Simulation summary

orthorhombic BiTaO₄ (bismuth tantalate) [Cmc2₁] by MACE-MPA-0+D3(BJ) (machine-learned potential) => atomic volume 14 A^3/atom [experiment: BiTaO4 (Pnna): volume 13.72 Å³/atom (diffraction)]
WPtRu [P4/nmm] by DFT-HSE06 => atomic volume 15 A^3/atom
trigonal Zn₂MgO₃ [P3m1], +2% (0001) biaxial strain by rigid-ion Morse (force field) => atomic volume 12 A^3/atom
Fe2Co [I4/mmm], at 8 GPa by DFT-r2SCAN => atomic volume 11 A^3/atom
tetragonal La₂EuO₄I [P4/mmm] by MACE-MPA-0 (machine-learned potential) => atomic volume 20 A^3/atom
tetragonal Cu₄Nb [I4/m] by MS1 => atomic volume 13 A^3/atom
rhombohedral In₂SrP₂ [R3̄m] by DFT-PBEsol => atomic volume 26 A^3/atom [experiment: In2SrP2 (P63/mmc): volume 25.86 Å³/atom (90 K, diffraction)]
orthorhombic Al₅Re [Amm2] by DFT-r2SCAN => atomic volume 15 A^3/atom
tetragonal Ga₂Ti₆C [P4/mmm], uniaxial [001] strain of +1% by DFT-HSE06 => atomic volume 15 A^3/atom
TaVGa [Imma], +0.5% biaxial strain in the (100) plane by HSE12s => atomic volume 15 A^3/atom
tetragonal Cu₃PSe₄ (copper selenophosphate) [I4̄2m] by SevenNet-0 (machine-learned potential) => atomic volume 21 A^3/atom [experiment: Cu3PSe4 (Pmn21): volume 20.45 Å³/atom (diffraction)]
rhombohedral BiScS₃ [R3c], uniaxial [11̄00] strain of +1.6% by DFT-HSE06 => atomic volume 24 A^3/atom
monoclinic Zn₂CaP [Cm] by DFT-r2SCAN (remark: doubtful) => atomic volume 20 A^3/atom
CuPtAg4 [C2/m] by r²SCAN+SOC => atomic volume 16 A^3/atom
tetragonal CuY₂Mg [P4mm] by LAK => atomic volume 26 A^3/atom
hexagonal Ni₂Y₂Te [P6̄m2] by DFT (LDA) => atomic volume 21 A^3/atom
Y3LuCo4 [Cm], at 2.5 GPa by DFT-r2SCAN => atomic volume 19 A^3/atom
monoclinic SnCu₅ [C2] by DFT-r2SCAN => atomic volume 13 A^3/atom
monoclinic GaAlIn₂P₂Sb₂ [Cm], -1.6% (010) biaxial strain by DFT-HSE06 => atomic volume 27 A^3/atom
tetragonal GaPt₂LaGe [I4mm] by PET-OMAD-S (machine-learned potential) => atomic volume 19 A^3/atom
Ca3Cd2Cu2As4 [P-3m1], -2.25% biaxial strain in the (11-20) plane by HISS => atomic volume 21 A^3/atom
monoclinic In₄GaBAs₆ [Cm] by DFT-r2SCAN => atomic volume 25 A^3/atom
tetragonal Si₅Sn [I4̄m2] by DFT-r2SCAN => atomic volume 22 A^3/atom
orthorhombic Sn₃Pt₃Zr₂Hf [Amm2] by PET-OMAD-S (machine-learned potential) => atomic volume 19 A^3/atom